{"formula": "Ag3Sc3Te8V", "sg": "R-3m, No. 166", "case": "pressurized to 6 GPa", "xc": "HSE06", "computed band gap [eV]": 0.00}
{"formula": "Hf3SSe5", "sg": "P31m, No. 157", "xc": "r2SCAN+D3(BJ)", "density ρ [g/cc]": 7.194, "nearest-neighbor distance averaged over all atoms [Å]": 2.604, "a [Å]": 6.448, "lattice parameter c [Å]": 6.170, "average Hf-site bond length (6 nearest neighbors) [Å]": 2.641}
{"formula": "Pb2SSnSrTe3", "sg": "Pm, No. 6", "case": "under uniaxial strain of -2% in the [100] direction", "xc": "HSE06", "a [Å]": 7.751, "b [Å]": 4.506, "lattice parameter c [Å]": 7.999, "density ρ [g/cc]": 6.458, "nearest-neighbor distance averaged over all atoms [Å]": 3.013, "minimum first-shell coordination distance d_min of S [Å]": 2.798}
{"formula": "α-cristobalite SiO2", "sg": "P41212", "xc": "PBEsol", "computed band gap [eV]": 5.57, "measured": "SiO2 (hexagonal, P3121): band gap = 8.9 eV (direct)"}
{"formula": "CGeSiSn", "sg": "I212121, No. 24", "case": "under uniaxial strain of -1% in the [010] direction", "xc": "HSE06", "computed Eg^dir [eV]": 1.382, "harmonic mean of the directional hole effective masses [m_e]": 0.255, "strain energy per atom [meV atom⁻¹]": 0.879, "uniaxial stress (+ tensile, − compressive) [GPa]": -1.547}
{"formula": "AlCoFe", "sg": "I4mm, No. 107", "xc": "HSE06", "computed band gap [eV]": 0.00}
{"formula": "Xe (xenon)", "sg": "P63/mmc, No. 194", "xc": "HSE06+D3", "remark": "doubtful: two programs disagree under rVV10", "V/N [Å³ per atom]": 72.0}
{"formula": "cubic Laves phase LaNi2", "xc": "AM05", "V/N [Å³ per atom]": 15.7, "measured": "volume = 16.80 Å³/atom (diffraction)"}
{"formula": "AgAlCd2Se4", "sg": "Cm, No. 8", "xc": "mTASK", "remark": "doubtful", "harmonic mean of the directional hole effective masses [m_e]": 0.714}
{"formula": "CMn6N2", "sg": "P-31m, No. 162", "case": "pressurized to 15 GPa", "xc": "PET-OMat-S (machine-learned potential)", "V/N [Å³ per atom]": 9.0}
{"formula": "Cl6InKTiTl", "sg": "R3, No. 146", "xc": "HSE06", "computed band gap [eV]": 2.60}
{"formula": "Al4Co2CuRu", "sg": "I4/mmm, No. 139", "xc": "r²SCAN", "DOS within ~0.2 eV of EF [states/eV per atom]": 0.303, "Hill shear modulus [GPa]": 112.0, "polycrystalline Young's modulus (Hill) [GPa]": 280.1, "elastic stiffness constant C11 [GPa]": 334.2, "elastic stiffness constant C12 [GPa]": 94.30, "elastic stiffness constant C13 [GPa]": 144.5}
{"formula": "Hf3SnC2", "sg": "P63/mmc", "case": "on the lattice of Hf3GaC2", "xc": "r²SCAN", "nearest-neighbor distance averaged over all atoms [Å]": 2.360, "average Sn-site bond length (12 nearest neighbors) [Å]": 3.137}
{"formula": "BaBiMgO6Ta", "sg": "F-43m, No. 216", "xc": "BEEF-vdW", "V/N [Å³ per atom]": 13.4}
{"formula": "S2W3", "sg": "I4/mmm, No. 139", "xc": "HSE03+SOC", "computed band gap [eV]": 0.00}
{"formula": "AuCuNi8Sn2", "sg": "P3m1, No. 156", "xc": "HSE06", "V/N [Å³ per atom]": 12.6}
{"formula": "Cs2MnF6 (caesium hexafluoromanganate(IV))", "sg": "P-3m1, No. 164", "case": "biaxially strained by +2% in the (0001) plane", "xc": "PBEsol+SOC", "largest on-site spin moment [μB]": 2.698, "max. abs. orbital moment on a single atom [μB]": 0.025}
{"formula": "CsCuF6", "sg": "R-3", "case": "+1.5% biaxial strain in the (10-10) plane", "xc": "r²SCAN", "strain energy per atom [meV atom⁻¹]": 0.664, "avg. in-plane stress (+ = tension) [GPa]": 0.444}
{"formula": "Ca3O5Sn", "sg": "I4/mcm, No. 140", "xc": "HSE06", "computed band gap [eV]": 2.58}
{"formula": "A15 wolfram", "case": "+2% strain along [111], no Poisson relaxation", "xc": "AM05", "remark": "doubtful: the average over energy may be far from the value at the Fermi level itself, and can even change the other way", "DOS within ~0.2 eV of EF [states/eV per atom]": 0.359}
{"formula": "Ag2Bi2O4Se2Zr", "sg": "I4/mmm, No. 139", "case": "biaxially strained by -1.5% in the (001) plane", "xc": "PET-OMAD-S (machine-learned potential)", "V/N [Å³ per atom]": 15.9}
{"formula": "CoRh4", "sg": "I4/m, No. 87", "xc": "r²SCAN", "DOS within ~0.2 eV of EF [states/eV per atom]": 1.224, "spin polarisation of the electronic states near the Fermi level [%]": -1.40, "Hill shear modulus [GPa]": 115.0, "polycrystalline Young's modulus (Hill) [GPa]": 298.9, "elastic stiffness constant C11 [GPa]": 379.6, "elastic stiffness constant C12 [GPa]": 165.7}
{"formula": "ZrCo5NiGe6", "sg": "Cmm2", "case": "-1% biaxial strain in the (010) plane", "xc": "r²SCAN", "computed band gap [eV]": 0.00}
{"formula": "BaSr4Y4", "sg": "I4/mmm, No. 139", "xc": "PBEsol", "V/N [Å³ per atom]": 39.6}